{"formula": "MnTl2F6", "sg": "F-43m", "xc": "HSE06", "mean atomic volume [Å³/atom]": 17}
{"formula": "CaSO4", "sg": "R3m", "xc": "r2SCAN", "mean atomic volume [Å³/atom]": 17, "lab value": "CaSO4 (Cmcm): volume = 12.63 Å³/atom (diffraction)"}